We ran r2SCAN on interstitial C in PrMg5 (P6/mmm) (remark: 4f moments left out) and found that its binding energy (BE) of one additional C atom is -0.83 eV, its ΔV_rel(C_i) is 5.1 Å^3 and its change in total magnetic moment of the cell on adding one C atom is 0.00 μB.
When rhombohedral V26Nb13C26O (R3) (no spin) is calculated with r2SCAN, the formation energy from the elements is -0.6 eV per atom.
When orthorhombic CuCsSe4 (P212121) is calculated with r2SCAN+rVV10, the theoretical density is 4.95 g cm⁻³, the energy relative to the most stable decomposition products is -1 meV/atom and the cohesive energy per atom is 3.12 eV per atom.
When the (211) surface of TiTaRe2 (Fm-3m) is calculated with r2SCAN, the surface energy σ is 3.5 J m-2.
When the (1 0 0) surface of tetragonal SnCd2SiP4 (I-4) is calculated with r2SCAN, the surface energy σ is 0.9 J m-2.
We ran r2SCAN+rVV10 on PbO (Pmn21) and found that its atomic volume is 19 Å³ per atom. Experimentally, PbO (P4/nmm) has a volume of 19.84 Å³/atom (diffraction).
When orthorhombic CoZrSi (Pnma) is calculated with r2SCAN, the theoretical density is 6.68 g cm⁻³, the energy relative to the most stable decomposition products is -37 meV/atom, the cohesive energy per atom is 5.83 eV per atom and the Fermi-level density of states is 0.45 per eV per atom.
When the (1 0 0) surface of orthorhombic ordered CdSe0.75S0.25 (Pmn21) is calculated with r2SCAN+rVV10, the surface energy σ is 0.5 J m-2.
We ran r2SCAN on Li2NiSn3O8 (P4332) (remark: the magnetic order is undecided) and found that its net magnetization is 0.1 μB per atom.
We ran r2SCAN+U on La8Cu7VO24 (Pm-3m) and found that its atomic volume is 12 Å³ per atom.
When a neutral Ni vacancy (VNi) in Heusler AlZrNi2 is calculated with r2SCAN with the RPA's correction, the nickel vacancy energy E_vac with the random-phase approximation (RPA) correction is 0.80 eV.
We ran HSE06 on tetragonal InMg2AgS4 (I-42m) and found that its calculated bandgap energy is 2.9 eV.
We ran r2SCANh on cubic GeSi26C27 (F-43m) and found that its calculated energy gap including spin-orbit interaction is 2.29 eV, its theoretical density is 3.35 g cm⁻³ and its energy relative to the most stable decomposition products is 15 meV/atom.
When CuAlTeS (Cc) is calculated with HSE06, the calculated bandgap energy is 2.5 eV.
We ran r2SCAN+rVV10 on an interstitial Cu atom (Cu_i) in tetragonal In2Se2S (I41md) (remark: may include the filling of a band) and found that its binding energy (BE) of one additional Cu atom is -1.48 eV.
When CaFe2O4-type strontium yttrate is calculated with HSE06, the calculated bandgap energy is 5.3 eV. In the lab, it shows a band gap of 6.1 eV (vacuum-ultraviolet reflectance).
We ran r2SCAN+rVV10 on the (0001) surface of hexagonal NaCs2Sb (P63/mmc) and found that its ionisation energy is 1.8 eV.
When the (010) surface of ScBO3 (C2/c) is calculated with r2SCAN, the ionisation energy is 7.1 eV.
We ran HSE06 on tetragonal ordered CdTe0.2S0.8 (I-4m2) and found that its calculated bandgap energy is 1.4 eV. Experimentally, CdTe0.2S0.8 (alloy, wurtzite, P63mc) has an optical gap of 2.0 eV (film, direct allowed transition, optical transmission).
When triclinic Ga7InLa8O24 (P-1) is calculated with HSE06, the formation energy from the elements is -2.8 eV per atom.
We ran PBEsol on tetragonal BiIn2La (P4/mmm) and found that its formation energy from the elements is -0.6 eV per atom.
When rhombohedral V15TaTi8O56 (R3) is calculated with r2SCAN, the net magnetization is 0.0 μB per atom.
We ran r2SCAN on ZrAl2Si (I-4m2) and found that its net magnetization is 0.0 μB per atom.
We ran r2SCAN+rVV10 on the (10-11) surface of Zr2AlN (P63/mmc) and found that its surface energy σ is 2.0 J m-2.
When CaTi16C8As7 (P-6m2) is calculated with r2SCAN, the formation energy from the elements is -0.9 eV per atom.
When orthorhombic InRhEu (Pnma) is calculated with r2SCAN, the elastic shear modulus is 25 GPa and the Young modulus is 68 GPa.
When tetragonal Ga8Cu3Pd (P4/mmm) is calculated with r2SCAN, the atomic volume is 16 Å³ per atom.
When the (1 0 0) surface of tetragonal CdPt (P4/mmm) is calculated with r2SCAN, the work function φ is 4.2 eV.
We ran r2SCAN on the (0 1 0) surface of orthorhombic ReNb (Cmmm) and found that its surface energy σ is 2.8 J m-2.
When monoclinic CaTe3O8 (C2/c) is calculated with r2SCAN+rVV10, the theoretical density is 5.80 g cm⁻³, the energy relative to the most stable decomposition products is -38 meV/atom and the cohesive energy per atom is 4.31 eV per atom. In the lab, CaTe3O8 (C2/c) shows a density of 5.699 g/cm³ (carlfriesite, calculated from cell, X-ray).
We ran r2SCAN+rVV10 on hexagonal Ti2Ge (P63/mmc) and found that its atomic volume is 15 Å³ per atom.
We ran r2SCAN on a neutral Au vacancy in CaAuIn (Pnma) (Au-rich) and found that its formation energy E_f is 1.8 eV.